Ba2Si3O8 (P21/c): theory against experiment

### Density
| source | value | notes |
|---|---|---|
| r2SCAN0 | 3.99 g/cm³ | calculated |
| DFT-HSE06 | 3.9 g/cm³ | calculated |
| DFT-r2SCAN | 3.95 g/cm³ | calculated |
| r2SCAN+rVV10 | 4.01 g/cm³ | calculated |
| lab | 3.93 g/cm³ | - |

### Static dielectric constant
| source | value | notes |
|---|---|---|
| DFT-r2SCAN | 8.34 | calculated |
| r2SCAN0 | 8 | calculated |
| lab | 8.2 | polycrystal, 98.6% dense, Hakki-Coleman resonator |

### Formation energy
| source | value | notes |
|---|---|---|
| DFT-PBEsol | -3.022 eV/atom | calculated |
| DFT-r2SCAN | -3.201 eV/atom | calculated |
| SevenNet-0+D3(BJ) (machine-learned potential) | -3.061 eV/atom | calculated |
| r2SCAN+rVV10 | -3.241 eV/atom | calculated |
| r2SCAN0 | -3.264 eV/atom | calculated |
| DFT-HSE06 | -3.078 eV/atom | calculated |
| lab | -965.4 kcal/mol, or -3.22 eV/atom | formation enthalpy, 298 K |
| lab | -1000.2 kcal/mol, or -3.3364 eV/atom | formation enthalpy, 298 K |
| lab | -1002.5 kcal/mol, or -3.3439 eV/atom | formation enthalpy, 298 K |

### Volume
| source | value | notes |
|---|---|---|
| DFT-HSE06 | 15.84 Å³/atom | calculated |
| DFT-PBEsol | 15.53 Å³/atom | calculated |
| r2SCAN+rVV10 | 15.5 Å³/atom | calculated |
| SevenNet-0+D3(BJ) (machine-learned potential) | 15.87 Å³/atom | calculated |
| DFT-r2SCAN | 15.75 Å³/atom | calculated |
| rigid-ion Morse (force field) | 16.22 Å³/atom | calculated |
| r2SCAN0 | 15.58 Å³/atom | calculated |
| lab | 15.64 Å³/atom | diffraction |